{"compound": "Pd9ZnIn2", "space_group": "P4/mmm", "method": "r²SCAN", "volume [Å3/atom]": 15.5}
{"compound": "SrAg2CoF8", "space_group": "P1", "method": "r²SCAN+U", "volume [Å3/atom]": 13.7}
{"compound": "Ba2YHfO6", "space_group": "Fm-3m", "method": "r²SCAN", "volume [Å3/atom]": 15.9}
{"compound": "SmErNCl3", "space_group": "C2/m", "method": "r²SCAN+rVV10", "volume [Å3/atom]": 22.6}
{"compound": "LiTlUBr6", "space_group": "P-31c", "method": "r²SCAN+U", "volume [Å3/atom]": 35.7}
{"compound": "CN3SO2F3", "space_group": "P21/c", "method": "r²SCAN+rVV10", "volume [Å3/atom]": 13.5, "expt.": "volume 14.50 Å³/atom (150 K, diffraction)"}
{"compound": "Gd5Sn3O", "space_group": "P63/mcm", "method": "r²SCAN", "volume [Å3/atom]": 25.1}
{"compound": "NiCrCl6", "space_group": "P-31m", "method": "r²SCAN+U+rVV10", "volume [Å3/atom]": 22.3}
{"compound": "CsHg2S2Cl", "space_group": "Pmmn", "method": "r²SCAN+rVV10", "volume [Å3/atom]": 30.8}
{"compound": "K2Pd3PaS6", "space_group": "Fmmm", "method": "r²SCAN", "volume [Å3/atom]": 24.2}
{"compound": "CoIn2", "space_group": "P-1", "method": "r²SCAN", "volume [Å3/atom]": 18.5, "expt.": "CoIn2 (Fddd): volume 18.46 Å³/atom (diffraction)"}
{"compound": "CuFeV4O12", "space_group": "C2", "method": "r²SCAN+U", "volume [Å3/atom]": 13.3}
{"compound": "Rb2Mg3I8", "space_group": "C2/m", "method": "r²SCAN+rVV10", "volume [Å3/atom]": 41.1}
{"compound": "C14H12BBrF4O2", "space_group": "P-1", "method": "r²SCAN+rVV10", "volume [Å3/atom]": 10.1}
{"compound": "Sr2Mg2Bi3", "space_group": "C2/m", "method": "r²SCAN+rVV10", "volume [Å3/atom]": 32.8}
{"compound": "CoCuGa2", "space_group": "P4/mmm", "method": "r²SCAN", "volume [Å3/atom]": 12.4}
{"compound": "Sr3Fe2(SeO3)6", "space_group": "R-3c", "method": "r²SCAN+U", "volume [Å3/atom]": 15.3}
{"compound": "YHf2NiCu2Al3", "space_group": "Amm2", "method": "r²SCAN", "volume [Å3/atom]": 16.7}
{"compound": "Ag3Cl3F2", "space_group": "Cm", "method": "r²SCAN", "volume [Å3/atom]": 22.6}
{"compound": "ErRh3Si2", "space_group": "Imma", "method": "r²SCAN", "volume [Å3/atom]": 15.6}
{"compound": "Ba3CuAu3", "space_group": "Imm2", "method": "r²SCAN", "volume [Å3/atom]": 30.9}
{"compound": "La2Rh2Al", "space_group": "Cmce", "method": "r²SCAN", "volume [Å3/atom]": 22.4}
{"compound": "La2RuZn", "space_group": "Amm2", "method": "r²SCAN", "volume [Å3/atom]": 25.8}
{"compound": "NaPb2YBr8", "space_group": "P2/m", "method": "r²SCAN+rVV10", "volume [Å3/atom]": 33.8}